DFT results

r²SCAN predicts that F1 Li1 S1 Sr1 (space group P4/nmm, tetragonal) (remark: without LO-TO splitting) has a highest zone-center phonon frequency of 470 cm⁻¹.

PBEsol predicts that Mo2 Ta1 Ti1 (space group Fm-3m, cubic) has a density of states within about 0.2 eV of the Fermi level of 1.152 states/eV per atom, a mean Fermi velocity of 5.076 10⁵ m/s, a shear modulus (Hill average) of 48.79 GPa, a Young's modulus (Hill average) of 136.1 GPa, an elastic constant C11 of 309.6 GPa and an elastic constant C12 of 168.2 GPa.

MS2 gives Cd4 S1 Se2 Te1 (space group P-4m2, tetragonal) a calculated band gap of 0.78 eV.

r²SCAN gives Al1 In1 P1 Sb1 (space group Pm, monoclinic) a formation energy of -0.34 eV per atom.

HSE06 predicts that Ge1 Mg2 Sb4 Si1 (space group I-4, tetragonal) has a calculated smallest direct gap of 1.268 eV.

LDA predicts that As1 Ga1 In2 Sb2 (space group P3m1, trigonal) has a volume of 29.7 Å³ per atom.

As measured, WSnO4 (Pnna) has a bulk modulus of 73.6 GPa (synchrotron powder XRD in a diamond-anvil cell). PBEsol gives WSnO4 (space group Cmmm) a bulk modulus of 111 GPa.

LDA predicts that Zr4RuAlC2 (space group P-6m2) has a volume of 15.8 Å³ per atom.

r2SCAN+rVV10 gives Ge1 Hf2 S4 Se2 (space group Cm, monoclinic) a volume of 23.3 Å³ per atom.

In the lab, SnO2 (P42/mnm) shows a volume of 11.91 Å³/atom (diffraction). r2SCAN+D3(BJ)-ATM predicts that rutile SnO2 (space group P4_2/mnm, tetragonal) has a volume of 12.0 Å³ per atom.

RPA@r2SCAN predicts that Al1 Ga1 Ni1 Pd1 (space group F-43m, cubic) has a formation energy of -0.59 eV per atom.

HSE06 predicts that Pd1 V5 (space group Cmmm, orthorhombic) (-0.75% axial strain in the [001] direction) has a density of states within about 0.2 eV of the Fermi level of 0.592 states/eV per atom.

PET-OMAD-S (machine-learned potential) gives Cd1 Cu2 Ge1 S2 Se2 (space group Fmm2, orthorhombic) a shear modulus (Hill average) of 24.10 GPa, a Young's modulus (Hill average) of 64.79 GPa, a Poisson's ratio (Hill average) of 0.344, a longitudinal speed of sound in a polycrystal of 4.373 km/s, a transverse speed of sound in a polycrystal of 2.131 km/s and an elastic Debye temperature of 258.8 K.

PBEsol gives BaPdCuSi (space group R3m) a resistivity at 300 K of 21.3 μΩ cm.

TASK predicts that Sn1 Te4 V1 (space group P-6m2, hexagonal) has a density of states within about 0.2 eV of the Fermi level of 0.424 states/eV per atom, a spin polarisation near the Fermi level of 15.92 % and a largest spin moment on one atom of 1.677 μB.

HSE06 gives As3 Hg2 P1 (space group Pc, monoclinic) a shear modulus (Hill average) of 27.19 GPa, a Young's modulus (Hill average) of 69.51 GPa, a highest zone-centre vibration of the computed cell of 364.9 cm⁻¹, an energy of mixing from HgP2 and HgAs2 in the Pna21 structure of 18.86 meV/atom, a Poisson's ratio (Hill average) of 0.278 and a longitudinal speed of sound in a polycrystal of 3.583 km/s.